First-principles data

formula; space group; case; measured; method; cell volume per atom [Å3/atom]
LuMn₄Al₈; No. 139; -; -; revPBE; 14.6
TiNbCN; R3m; -; -; PET-OMAD-S (machine-learned potential); 10.2
zinc aluminate spinel; -; biaxial ε_∥ = -1.5%, (001) plane; unstrained ZnAl2O4 (Fd-3m): volume 9.44 Å³/atom (diffraction); revPBE; 9.8
ordered In₀.₄Ga₀.₆As; No. 160; biaxial ε_∥ = +3%, (0001) plane; -; PET-MAD-S 1.6 (machine-learned potential); 26.2
strontium oxide (SrO); No. 194; wurtzite-type initial configuration; SrO (Fm-3m): volume 17.19 Å³/atom (298 K, diffraction); PBE+D4; 20.8
D019 Fe₃Sn; -; without spin polarization; Fe3Sn (P63/mmc): volume 13.98 Å³/atom (diffraction); PBE; 12.8
Pb₆S₃SeTe₂; No. 12; +0.8% uniaxial strain parallel to [100]; -; PBE; 30.3
scandium oxide (Sc₂O₃); No. 12; -; Sc2O3 (Ia-3): volume 11.89 Å³/atom (296 K, diffraction); r2SCAN; 12.1